Calculated properties

r2SCAN+rVV10+SOC predicts that PtZrS3Te (space group #156) (on the lattice of ZrHfS3Te) has a computed energy gap of 0.00 eV. PET-OMat-S (machine-learned potential) gives Mo6Ta2Zr (space group #162) a bulk modulus B0 of 209 GPa. LDA predicts that ordered Mg0.25Cd0.75S (space group #160) has a computed minimum vertical band gap of 1.133 eV. LDA gives LaTi2GaC (space group P4/mmm) a computed energy gap of 0.00 eV. HSE gives Na4H2O2BrCl (space group #6) (-3% uniaxial strain along [010], other dimensions held) (remark: without LO-TO splitting) an ω_max(Γ) of 3820 1/cm. PET-MAD-S 1.6 (machine-learned potential) gives Na2N2Cl (space group #12) a V/N of 16.7 A^3/atom. HSE gives AlAsO4 (space group #63) a computed minimum vertical band gap of 5.073 eV. SG4 gives Ba2Zn2SiPb (space group Amm2) a DOS near EF (about ±0.4 eV) of 0.428 states/eV per atom. In the lab, Ni3V (I4/mmm) shows a volume of 11.31 Å³/atom (diffraction). LAK predicts that D022 Ni3V has a V/N of 11.4 A^3/atom. HSE gives FrRuCl4F2 (space group P-1) (remark: not the ground state) a computed energy gap of 1.52 eV. HSE gives RuCoPbO6 (space group P312) (at 2 GPa) a net magnetic moment μ of 0.33 μ_B/atom. Experimentally, InPt3 (Pm-3m) has a volume of 15.86 Å³/atom (diffraction). r2SCAN+SOC gives L12 InPt3 (space group #221) a V/N of 16.2 A^3/atom. LDA predicts that Hf5S (space group #12) has a DOS near EF (about ±0.2 eV) of 1.058 states/eV per atom. AM05 gives GaAuZr2 (space group #123) a V/N of 18.5 A^3/atom. r²SCAN gives NaLiSO4 (space group #82) (remark: without LO-TO splitting) an ω_max(Γ) of 1116 1/cm. HSE gives Zr2GeC (space group #160) (remark: without LO-TO splitting) an ω_max(Γ) of 584 1/cm.